Calculated properties

Q: What does BEEF-vdW give for anti-Ruddlesden-Popper Ca4OSb2 in I4/mmm, tetragonal (compare: elements)?
A: The formation energy in BEEF-vdW is -1.657 eV per atom and the spread of the formation energy over BEEF-vdW's ensemble is 0.192 eV per atom.

Task: estimate the r2SCAN+rVV10 result for Al2Cl4Li2SSe in C2, monoclinic.
Answer: strongest infrared line 453 cm⁻¹, strength of the strongest infrared line 534 km/mol per formula unit, strength per volume of all the infrared lines 12.91 km/mol per Å³, share of the strongest infrared line in the strength of all 18 % and highest vibration at Γ, without the longitudinal shift 487 cm⁻¹

Task: estimate the HSE06 result for GeO6Rb2Te in P-31c, trigonal.
Answer: calculated band gap 4.64 eV

Q: What does r2SCAN give for FeLi2S2 in Pc, monoclinic?
A: The net magnetic moment is 0.00 μB/atom.

Task: estimate the r2SCANh result for CdLi2O4Ti in I-42m, tetragonal.
Answer: net magnetic moment 0.00 μB/atom

Task: estimate the r2SCAN result for Fe2PSi in Pmn21, orthorhombic.
Answer: largest atomic moment 1.25 μB, magnetisation 0.00 T, size of the spin polarisation at Fermi level 0.0 % and lead of parallel spins over the best other order -14 meV per magnetic atom

Q: What does r2SCAN+rVV10 give for Br6NaSb in P42/m, tetragonal?
A: The volume is 30.9 Å³/atom.

Task: estimate the r2SCAN+rVV10 result for CaK2Se4Zr in C2/m, monoclinic.
Answer: density 3.97 g/cm³, energy above competing phases -4 meV/atom and cohesive energy 4.39 eV/atom

Q: What does PBE give for CaO6WYb2 in P21/c, monoclinic?
A: The density is 8.45 g/cm³, the energy above competing phases is 31 meV/atom and the cohesive energy is 6.03 eV/atom.

Q: What does r2SCAN give for CoLiSb in F-43m, cubic?
A: The formation energy is -0.10 eV/atom.

Q: What does r2SCAN+rVV10 give for SmZn5 in P6/mmm, hexagonal (remark: 4f moments left out)?
A: The net magnetic moment is 0.00 μB/atom.

Q: What does r2SCAN give for CdNaP in F-43m, cubic?
A: The density is 4.26 g/cm³ and the cohesive energy is 2.26 eV/atom.

Q: What does r2SCAN+rVV10 give for As2HfLi2 in P-3m1, trigonal?
A: The net magnetic moment is 0.00 μB/atom.

Q: What does PBE give for NiFe2S6 in Pnnm?
A: The volume is 14.1 Å³/atom.

Q: What does r2SCAN give for CsNiScTe3 in Cmcm, orthorhombic?
A: The net magnetic moment is 0.00 μB/atom.

Q: What does RPBE give for ThSi2-type BaGe2 (compare: structure)?
A: The volume in RPBE is 29.84 Å³ per atom and the formation energy in RPBE is -0.488 eV per atom.
In experiments on it, the volume is 27.76 Å³/atom (diffraction).

Q: What does r2SCAN give for Ga3Sc5 in P63/mcm, hexagonal?
A: The volume is 21.0 Å³/atom.

Task: estimate the r2SCAN+U result for Ni7O8 in P-1, triclinic.
Answer: volume 9.5 Å³/atom

Task: estimate the PBE result for CrHfO6Ta in Fdd2, orthorhombic.
Answer: formation energy -2.77 eV/atom

Q: What does HSE06 give for GeSe2 in Fdd2, orthorhombic?
A: The calculated least direct gap is 2.53 eV.
In the lab, GeSe2 (P21/c) shows a band gap of 2.5 eV (crystalline).

Q: What does HSE06 give for KLuNb2O7 in I-4m2, tetragonal?
A: The net magnetic moment is 0.00 μB/atom.

Task: estimate the r2SCAN result for Ga4Gd in Imma, orthorhombic.
Answer: largest atomic moment 7.10 μB, magnetisation 0.00 T, size of the spin polarisation at Fermi level 0.0 % and lead of parallel spins over the best other order -17 meV per magnetic atom

Task: estimate the r2SCAN+rVV10 result for Bi2MgO6 in P42/mnm, tetragonal.
Answer: density 7.88 g/cm³, energy above competing phases 13 meV/atom and cohesive energy 4.12 eV/atom

Q: What does r2SCAN give for F5Nb in C2/m, monoclinic?
A: The volume is 14.8 Å³/atom.